Computed values

| formula | symmetry | system | theory | remark | ω_max(Γ) [cm⁻¹] | measured |
|---|---|---|---|---|---|---|
| hcp Ge | P63/mmc | - | PET-OMat-S (machine-learned potential) | without LO-TO splitting | 111 | Ge (P63/mmc): highest zone-centre phonon = 299.4 cm⁻¹ (nanostructure, doped, polarised micro-Raman at room temperature) |
| YSe | Fm-3m | cell parameters taken from YTe | r2SCAN | without LO-TO splitting | 127 | - |
| trirutile ZnTa2O6 | - | - | PBEsol | without LO-TO splitting | 881 | - |
| W3Re | Immm | +3% uniaxial strain along [001] | MACE-MPA-0 (machine-learned potential) | without LO-TO splitting | 169 | - |
| ZrS2 | P-3m1 | - | PBE+D3(BJ) | without LO-TO splitting | 324 | highest zone-centre phonon = 335 cm⁻¹ (Raman at room temperature) |
| W3RuN4 | P3m1 | - | PET-OMat-S (machine-learned potential) | without LO-TO splitting | 706 | - |
| TaW2 | Fmmm | (001) biaxial strain, ε∥ = +1.5%, ε⊥ = 0 | PBE | without LO-TO splitting | 180 | - |
| hexagonal close-packed Al | - | applied [1-100]–[11-20] shear of +1.5% | PBEsol | without LO-TO splitting | 319 | - |